DFT results

manganese arsenide (MnAs) in Pnma, (001) facet, thickness t = 11.9 Å
functional: AM05
density of states within about 0.2 eV of the Fermi level: 0.731 states/eV per atom
spin polarisation near the Fermi level: -26.46 %
largest spin moment on one atom: 2.832 μB

BiSbSeTe2 in R3m, sheet, 2 layers
functional: PBE+D3
remark: doubtful
ionization potential: 5.03 eV

orthorhombic silver sulphate (001) surface in Fddd, thickness t = 6.1 Å
functional: MACE-MPA-0 (machine-learned potential)
surface energy: 0.25 J/m²

Al-Cu compound AlCu in P-6m2
functional: rSCAN
remark: doubtful: it includes the strain energy of another functional's geometry
energy of formation: -0.13 eV per atom
measured: AlCu (C2/m): formation enthalpy -9.8 kcal/mol (298 K)

rock salt lithium chloride in Fm-3m
functional: PET-OMAD-S (machine-learned potential)
volume: 16.2 Å³ per atom
measured: volume 17.00 Å³/atom (diffraction)

NaCoF4 (sodium cobalt fluoride) in Cmmm
functional: HSE
remark: doubtful
calculated widest gap near the Fermi level: 4.108 eV

MoNbSSe3 in P3m1, neutral sulfur vacancy, 24-atom supercell, referenced to the pure elements
functional: PBE+D3(BJ)
defect formation energy: 3.73 eV

zuktamrurite (iron diphosphide), (010) facet, thickness t = 11.3 Å
functional: r²SCAN
remark: doubtful
mean distance to the nearest neighbour: 2.201 Å
distance between the film's outermost nuclei: 10.03 Å
shortest distance between two atoms: 2.131 Å

β-PbLi (110) surface in Pm-3m, thickness t = 7.6 Å
functional: GGA-PBE
remark: doubtful
density of states within about 0.2 eV of the Fermi level: 0.363 states/eV per atom

MgZn2In2O6 (magnesium zinc indium oxide) in R3m, nitrogen-on-oxygen substitution (next to 1 In and 3 Zn), 5.56% N doping
functional: BLYP+D3
net spin moment of the cell: 0.998 μB
largest spin moment on one atom: 0.351 μB

Hf2ZrSnO8 in Pmmm
functional: GGA-PBEsol
density: 7.739 g/cm³
mean distance to the nearest neighbour: 2.076 Å
lattice constant a: 3.207 Å
lattice constant b: 6.803 Å
lattice constant c: 6.835 Å
mean distance from Sn to its 6 nearest neighbours: 2.080 Å

ordered Sn0.5Ge0.5O2 (010) surface in P21/c, thickness t = 4.7 Å
functional: HSE06@PBE
calculated smallest direct gap: 3.530 eV

AgCuO2 (silver copper oxide) in C2/m
functional: DFT-LDA
density of states within about 0.2 eV of the Fermi level: 0.383 states/eV per atom
mean Fermi velocity: 2.090 10⁵ m/s

InBAs2 (11-20) surface in R3m, thickness t = 5.7 Å
functional: GGA-PBEsol
electron affinity: 3.87 eV

wurtzite HgSe in P63mc
functional: r²SCAN
volume: 29.7 Å³ per atom
measured: HgSe (F-43m): volume 28.15 Å³/atom (diffraction)

MoGeSi (110) surface in I4mm, thickness t = 6.9 Å
functional: rev-vdW-DF2
density of states within about 0.2 eV of the Fermi level: 0.692 states/eV per atom